Computed values

DFT (PBE) run on MgY4Ni (#216) finished: largest local spin magnetic moment μ_spin = 0.000 μB
DFT (PBE) run on KRb3Ni2O4 (#38), +1.2% equibiaxial strain in (001) finished: largest local spin magnetic moment μ_spin = 1.181 μB, strain energy = 0.935 meV atom⁻¹, average in-plane stress (tensile positive) = 0.474 GPa
HSE03 run on CuZnO2 (P-6m2) finished: largest local spin magnetic moment μ_spin = 0.149 μB
PBEsol+U run on Li3SbNi2O6 (C2/c), +1.5% biaxial strain in the (100) plane finished: largest local spin magnetic moment μ_spin = 1.692 μB [experimental value: unstrained Li3SbNi2O6 (C2/m): ordered moment 1.62 μB (for Ni, low-temperature neutron powder diffraction)]
PBE+U run on V3AgO6 (#3) finished: largest local spin magnetic moment μ_spin = 1.850 μB
PBE+U run on RbBe3FeF9 (#1) finished: largest local spin magnetic moment μ_spin = 3.800 μB
optB86b-vdW run on CrFeAlSb (P21) finished: largest local spin magnetic moment μ_spin = 2.178 μB
DFT (PBE) run on Ni9Al2Ge (#123), +2.25% equibiaxial strain in (100) finished: largest local spin magnetic moment μ_spin = 0.000 μB
PBE+U run on CrFeV2O8 (#12) finished: largest local spin magnetic moment μ_spin = 4.300 μB
DFT (PBEsol) run on NiCO3 (nickel carbonate) (#167) finished: largest local spin magnetic moment μ_spin = 1.515 μB [experimental value: ordered moment 1.9 μB (for Ni, at 4.5 K, by neutron diffraction, on a powder)]
hybrid DFT (HSE06) run on HfMoTi2O8 (#89) finished: largest local spin magnetic moment μ_spin = 1.714 μB
DFT (r2SCAN) run on crednerite CuMnO2 (remark: not the ground state) finished: largest local spin magnetic moment μ_spin = 3.754 μB [experimental value: ordered moment 3.03 μB (for Mn, roughly, at 4 K, by neutron diffraction, on a powder)]
PBE+U run on Ba2Mn2CoF10 (#12) finished: largest local spin magnetic moment μ_spin = 4.670 μB
DFT (PBEsol) run on calcite-type chromium borate finished: largest local spin magnetic moment μ_spin = 2.832 μB
PBE+U run on Ni2AsO5 (I41/amd) finished: largest local spin magnetic moment μ_spin = 1.660 μB
PBE+U run on Li3Co3TeO8 (#12) finished: largest local spin magnetic moment μ_spin = 3.030 μB